Computed values

r2SCAN+D3(BJ)-ATM predicts that substitutional Mg on the Bi site (site 1 of 2) in Bi3Se4 (bismuth selenide) [No. 166] (sublattice concentration 1/12) has a D(E) averaged from about 0.4 eV below to about 0.4 eV above E_F of 0.361 states/eV per atom. DFT (PBEsol) gives substitutional N on the S site (5-fold site) in RhCo8S8 (rhodium cobalt sulfide) [No. 139] (sublattice concentration 1/16) an energy of substitution of 2.53 eV. N12 gives Rh2Ga2Ge (rhodium gallium germanide) [No. 164] a theoretical band-gap energy of 0.00 eV. MS-PBEl gives GaIn6Te4Se3 [No. 8] a D(E) averaged from about 0.4 eV below to about 0.4 eV above E_F of 0.389 states/eV per atom. r2SCAN meta-GGA predicts that Ti3Rh6SnGe2 (titanium rhodium tin germanide) [No. 71] has an average bond length from Ge to its 12 closest atoms of 2.721 Å. DFT (PBEsol) predicts that Li3Ba2NbN4 (lithium barium niobium nitride) [No. 15] has a theoretical smallest direct gap of 2.626 eV. r2SCAN meta-GGA predicts that LaCrS3 [Pnma] has a highest spin magnetic moment among all atomic sites of 2.892 μB. HISS predicts that substitutional Ca on the Ta site in M-type lutetium orthotantalate [No. 15] (sublattice concentration 1/4) has a theoretical largest energy gap near the Fermi level of 2.981 eV, a theoretical gap between the highest occupied and lowest unoccupied levels of 0.397 eV, a total spin magnetic moment of the cell of 3 μB and a highest spin magnetic moment among all atomic sites of 0.759 μB. DFT-LDA gives Cu2NaKRb2As2 [No. 6] an electron band mass of 0.27 m_0. PET-OMAD-S (machine-learned potential) predicts that the Mg-Lu-Rh-Zn compound MgLu3Rh3Zn2 [No. 38] has an E_form of -0.67 eV/atom. HSE06 hybrid DFT predicts that the (010) surface of Ir-In compound IrIn3 [No. 62] (t_film = 12.5 Å) has a theoretical band-gap energy of 0.00 eV. As measured, bulk IrIn3 (P42/mnm) has a band gap of 0 eV (metallic, no gap). PET-OMAD-S (machine-learned potential) gives substitutional Cd on the Ga site (site 3 of 3) in InGa5Sb6 (indium gallium antimonide) [No. 115] (sublattice concentration 1/10) an energy of substitution of 0.62 eV. vdW-DF-cx gives substitutional Mo on the Ta site in 1T-tantalum disulphide [No. 164] (sublattice concentration 1/9) (remark: doubtful: a reported test of magnetic order or of stability may not show what is said of it) a D(E) averaged from about 0.4 eV below to about 0.4 eV above E_F of 0.357 states/eV per atom. PET-OMAD-S (machine-learned potential) predicts that In2AlRhY3Ge2 [No. 40] has a volume of 20.6 Å³/atom. HSE06 hybrid DFT predicts that the Mg-Tb-Ni compound MgTbNi [No. 63] has a theoretical band-gap energy of 0.00 eV. DFT (PBEsol) gives substitutional Co on the Ni site (6-fold site) in Pu-Ni compound PuNi5 [No. 191] (sublattice concentration 1/30) (remark: doubtful) a D(E) averaged from about 0.4 eV below to about 0.4 eV above E_F of 1.885 states/eV per atom, a spin polarization ratio near the Fermi energy of 71.06 %, a total spin magnetic moment of the cell of 17.2 μB and a highest spin magnetic moment among all atomic sites of 4.454 μB.